InGa3N4 (space group P6_3mc, hexagonal) was studied in DFT (r2SCAN), where its shear modulus equals 93 GPa and its Young's modulus E equals 239 GPa. Within DFT (r2SCAN), ScNi2Pd4 (space group P2_1/m, monoclinic) is found to have a shear modulus of 59 GPa and a Young's modulus E of 158 GPa. Within DFT (r2SCAN), YNiPt (space group P6_3/mmc, hexagonal) is found to have a shear modulus of 37 GPa and a Young's modulus E of 101 GPa. Within r2SCAN+D4, GeSb2Po2Te2 (space group R-3m) is found to have a shear modulus of 23 GPa and a Young's modulus E of 55 GPa. Within DFT (r2SCAN), HfTa2CoB3 (space group Cmcm, orthorhombic) is found to have a shear modulus of 182 GPa and a Young's modulus E of 437 GPa. In the lab, BN (zincblende, F-43m) shows a shear modulus of 410 GPa (ceramic, resonance ultrasound spectroscopy with micromechanics correction). In the lab, BN (α, P63/mmc) shows a Young's modulus of 33.73 GPa (ceramic, 298 K, hot-pressed, perpendicular to pressing direction). boron nitride (BN) (space group P6_3mc, hexagonal) was studied in DFT (r2SCAN), where its shear modulus equals 404 GPa and its Young's modulus E equals 902 GPa. MnTiN2 (space group P3m1, trigonal) was studied in DFT (r2SCAN), where its shear modulus equals 76 GPa and its Young's modulus E equals 202 GPa. Within DFT (r2SCAN), Co7Ge (space group Cmcm, orthorhombic) is found to have a shear modulus of 51 GPa and a Young's modulus E of 141 GPa. Within r2SCAN+U, BaMo2(P2O7)2 (space group C2/c, monoclinic) is found to have a shear modulus of 43 GPa and a Young's modulus E of 105 GPa. Co4GaGe3 (space group R3, rhombohedral) was studied in DFT (r2SCAN), where its shear modulus equals 92 GPa and its Young's modulus E equals 234 GPa. Within DFT (r2SCAN), VMn (space group Pm-3m) is found to have a shear modulus of 81 GPa and a Young's modulus E of 187 GPa. Within r2SCAN+U, Fe3CrO6 (space group Cm, monoclinic) is found to have a shear modulus of 62 GPa and a Young's modulus E of 164 GPa.